Calculated properties

α-cristobalite SiO2(101) slab with single (Q3) silanols at a coverage of 4.9 nm⁻², C atom (in C4H10AlO4; bonded to 3 H and C; one of 2 alike) of the adsorbed product of the step O-AlMe(OiPr)* + O3 → O-AlMe(OCMe2-OOOH)* (earlier: AlMe2(OiPr) monomer binds at O-H and loses Me as CH4), θ = 0.61 nm⁻² by PBEsol ΔSCF on r2SCAN+rVV10 geometries (remark: not checked against measurements; the product may have lower forms) → ΔE_B(C 1s) vs. C bonded to 3 H and C in AlMe2(OiPr)(g) 0.00 eV
AlH3Cl adsorbed on Rh(111) by r2SCAN+rVV10//rev-vdW-DF2 (remark: the same calculation in rev-vdW-DF2 missed its lab check; the slab's lower magnetic state isn't used) → ΔE_f (vs. Al(s), HCl(g), H2(g)) -4.85 eV
cubic Mo (Im-3m, cubic), nitrogen hopping between interstitial positions, NH3/H2 atmosphere at 1 bar per gas, treated as a dilute solid solution with no compound precipitation by PBEsol + harmonic transition-state theory on rescaled r2SCAN geometries and vibrations (remark: the same calculation in r2SCAN missed its lab check on diffusivities) → log₁₀ of the permeability Φ (atoms m⁻¹ s⁻¹) at 100 °C -4.2, log₁₀ of the permeability Φ (atoms m⁻¹ s⁻¹) at 400 °C 8.2, log₁₀ of the permeability Φ (atoms m⁻¹ s⁻¹) at 800 °C 14.2
free pair of neutral hydrogen and xenon atoms, lowest-energy state found, with respect to the isolated atoms by scalar-relativistic PBE0 (remark: not checked against measurements) → energy relative to the separated atoms at R = 0.25 Å 720.6 eV, energy relative to the separated atoms at R = 0.3 Å 486.4 eV, energy relative to the separated atoms at R = 0.35 Å 339.3 eV, energy relative to the separated atoms at R = 0.4 Å 244.8 eV, energy relative to the separated atoms at R = 0.45 Å 182.3 eV, energy relative to the separated atoms at R = 0.5 Å 139.5 eV
unsupported 6-cation-layer slab model of the brookite TiO2 (001) surface, +2% biaxially strained bare slab, indexed to a 9.2 × 5.4 × 5.1 Å cell by LDA on r2SCAN+rVV10 geometries (remark: not checked against measurements; these methods wrongly put other TiO2 phases below rutile) → energy relative to the bulk rutile (P42/mnm) phase without strain 342.1 meV per cation, energy of the equally strained crystal that it was cut from relative to the bulk rutile (P42/mnm) phase without strain 13.1 meV per cation
one Ru atom on a perfect, vacancy-free 1H-TaS2 ML sheet (freestanding) by rev-vdW-DF2 (remark: not checked against measurements; a trap on the path costs more to leave) → permeation barrier across the sheet, referenced to the landing site 2.12 eV
Cu2O(100) representing native copper oxide (bridging OH density 5.6 nm⁻²) versus a-SiO2 (OH density 4.1 nm⁻²), initial uptake of tetrakis(dimethylamido)zirconium with no inhibitor, precursor partial pressure 10 Pa by transition-state theory on r2SCAN+rVV10 (no better than guessing on published processes) (remark: this method missed its lab check on sticking probabilities; first steps on ideal surfaces, not a film's selectivity; one patch of a glass that a learned potential made; the slab has a lower form; this approach missed its lab check on selectivity; uptake on SiO2 may be too high; uptake on oxidised Cu may be too high) → orders of magnitude in uptake-rate ratio, oxidized Cu over SiO2, at 150 °C 0.0, orders of magnitude in uptake-rate ratio, oxidized Cu over SiO2, at 250 °C 0.0, orders of magnitude in uptake-rate ratio, oxidized Cu over SiO2, at 350 °C 0.0
full-Heusler Ni2TiSn by DFT-r2SCAN (remark: the lattice has imaginary phonons at 295 K in one or more functionals) → unit-cell parameter a 6.067 Å; vs measured: a = 6.09 Å
α-Al2O3 (R-3c), Cl on O's site next to interstitial O, charge -1, atom: O with 4 Al at 1.86 to 1.92 Å and 3 O at 2.13 to 2.26 Å, part of the defect by DFT-r2SCAN → ground-state q_Bader(O) -1.65 e, defect-induced change in the Bader charge on oxygen 0.02 e
clean amorphous InGaZnO4, surface Zn atom (bonded to 3 O, and to Cl of the adsorbate; 1.7 Å below the adsorbate-free surface's top heavy atom) beside intact adsorbed ZrCl4, θ = 0.86 nm⁻² by r2SCAN+rVV10 (remark: one small patch, and a learned potential made the glass) → length of the shortest zinc–oxygen bond 1.92 Å, d_max(Zn–O) 2.00 Å, bond length between surface Zn and adsorbate Cl 2.30 Å
gas-phase dissociation GeCl3(OtBu) → GeCl3 + OtBu by r2SCAN-D4//ωB97X-D3(BJ) (remark: not checked against measurements) → 0 K bond dissociation energy 3.42 eV
hydroxylated monoclinic HfO2(-111), with 2.3 terminal OH and 2.3 bridging OH per nm², band of the antisymmetric Hf-O stretch of O bonded to three Hf (mixed with the skeletal bend at Hf bonded to Br and six O; one mode per cell) at the reacting site after the step O-H* + HfBr4 → O-HfBr3* + HBr, 1.3 nm² cell by r2SCAN+rVV10 (remark: not checked against measurements; the product may have lower forms) → surface-normal component of the infrared intensity per cell 94 km/mol